hybrid DFT (HSE06) predicts that Be2CuBS4 (Pc) has a calculated band gap of 3.37 eV. r2SCAN+rVV10, for its lowest face gives CaTeBrF (P4/nmm) a surface energy of 0.14 J/m² and a work function of 4.70 eV. DFT (r2SCAN) gives Li2CsCl3 (Imm2) a volume of 25.4 Å³/atom. r2SCAN+D4 gives WO3 (Cmcm) a volume of 12.5 Å³/atom. Experimentally, WO3 (P21/c) has a volume of 13.24 Å³/atom (diffraction).